Simulation summary

At the LDA level, AgCuS (Cmcm) shows a bulk modulus of 63 GPa.

When YN (Fm-3m) is measured, the volume is 14.50 Å³/atom (diffraction). According to PBE, YN (P63/mmc) (started as NiAs type) has a volume of 15.1 Å³ per atom.

At the LDA level, ordered Si2.5Sn0.5C2 (R3m) (remark: doubtful: it includes the strain energy of another functional's geometry) shows a formation energy of 0.84 eV per atom.

At the PBEsol level, CoNi2PtRu4 (P4/mmm) shows a calculated band gap of 0.00 eV.

According to PBE, GeMg3O4 (Cmmm) has a bulk modulus of 139 GPa.

At the WC level, La3NY (Pm-3m) shows a density of states within about 0.2 eV of the Fermi level of 1.037 states/eV per atom.

At the MACE-MPA-0 (machine-learned potential) level, HgPt2Ti (Fm-3m) shows a lowest optical phonon at the zone centre (negative if imaginary) of 53.20 cm⁻¹.

At the MACE-MPA-0+D3(BJ) (machine-learned potential) level, NaTaSO2 (P4/mmm) (-2% biaxial strain in the (110) plane) shows a volume of 15.1 Å³ per atom.

At the LDA level, L21 MnNi2Sb shows a density of states within about 0.4 eV of the Fermi level of 0.596 states/eV per atom, a spin polarisation near the Fermi level of -14.74 % and a largest spin moment on one atom of 3.239 μB.

According to HSE06@PBE, GeHf2O6 (C2) (under biaxial strain of +3.6% in the (100) plane) has a calculated smallest direct gap of 6.005 eV.

According to PBEsol, SrTiO3 (P63/mmc) (+3.6% biaxial strain in the (0001) plane, other dimensions held) has a mean distance to the nearest neighbour of 2.111 Å, a shortest distance from Ti to its first shell of neighbours of 1.934 Å and a longest distance from Ti to its first shell of neighbours of 2.027 Å.

According to GFN1-xTB (tight binding), CNTiV (R3m) (-1.5% [0001] uniaxial strain) has a volume of 8.7 Å³ per atom.

At the EAM (force field) level, Co5Ni2Pt3 (P4/mmm) shows a volume of 12.1 Å³ per atom.

According to AM05, CuInSn (I4mm) has a volume of 20.1 Å³ per atom.

At the LDA level, rock-salt HfN (Fm-3m) (remark: doubtful) shows a mean Fermi velocity of 11.53 10⁵ m/s.

At the PBEsol level, N2NbZr (P-6m2) shows a formation energy of -1.45 eV per atom.

At the PET-MAD-S 1.6 (machine-learned potential) level, MgO3Si (C2/m) ((001) plane strained biaxially by +4.5%, remaining dimensions unchanged) shows an energy relative to the unstrained cell of 37.13 meV/atom and a mean in-plane stress, positive in tension of 11.79 GPa.

According to PET-OMAD-S (machine-learned potential), AlCu (P4/mmm) (+2% biaxial strain in the (110) plane, other dimensions held) (remark: doubtful: it relaxed to a cell whose proportions differ from the given one's by over 8%) has an energy relative to the unstrained cell of 8.233 meV/atom and a mean in-plane stress, positive in tension of 4.849 GPa.

At the r2SCAN level, CdIn2Te4 (P1) shows an energy relative to the I-4 order of 12.44 meV/atom.

At the vdW-DF2 level, PbSSeZn (P3m1) shows a formation energy of -0.70 eV per atom.

According to PBE, Cu2InSb (Pmma) has a density of states within about 0.2 eV of the Fermi level of 0.359 states/eV per atom.

When BaSrTi2O6 (alloy, Pm-3m) is measured, the smallest direct gap is 3.96 eV (film, optical transmittance). According to PBE, BaSrTi2O6 (P4/mmm) (+0.75% biaxial strain in the (100) plane) has a calculated smallest direct gap of 2.020 eV.

According to r2SCAN, BiPbSbTe4 (I-4m2) has a formation energy of -0.16 eV per atom.

At the PBE level, ordered W0.5Mo0.5N (P-3m1) shows a density of states within about 0.2 eV of the Fermi level of 0.431 states/eV per atom and a mean Fermi velocity of 7.431 10⁵ m/s.

At the EAM (force field) level, Pt3CoNi8 (Pmmm) shows a shear modulus (Hill average) of 67.87 GPa and a Young's modulus (Hill average) of 183.7 GPa.

According to PBE, Ba2HfO6Pb (P4/mmm) (under biaxial strain of +1% in the (001) plane) (remark: without LO-TO splitting) has a highest zone-center phonon of 677 cm⁻¹.

At the PBEsol level, O4ScTa (P-4m2) shows a hole mass (harmonic mean over directions) of 1.186 m_e.

In the lab, unstrained O2Ti (anatase, I41/amd) shows a hole mass of 0.8 m_e. At the PBE level, O2Ti-II (Pbcn) (under biaxial strain of -0.75% in the (100) plane) shows a hole mass (harmonic mean over directions) of 2.120 m_e, an energy relative to the unstrained cell of 1.195 meV/atom and a mean in-plane stress, positive in tension of -2.194 GPa.

At the PBEsol level, CdO6Si2Zn (Cm) (under biaxial strain of -1.5% in the (010) plane) shows a lattice constant a of 11.36 Å, a lattice constant b of 2.864 Å, a lattice constant c of 5.878 Å, a density of 5.808 g/cm³, a mean distance to the nearest neighbour of 1.810 Å and a shortest distance from Zn to its first shell of neighbours of 1.921 Å.

According to PBE, HfNbO8Zr2 (P-4m2) (under biaxial strain of +1.5% in the (001) plane) has a volume of 11.5 Å³ per atom.

At the PET-OMAD-S (machine-learned potential) level, NaTl-type LiZn (Fd-3m) shows a longitudinal speed of sound in a polycrystal of 4.409 km/s, a transverse speed of sound in a polycrystal of 2.528 km/s and an elastic Debye temperature of 348.0 K.

At the LDA level, Cu2In (P6/mmm) shows a calculated band gap of 0.00 eV.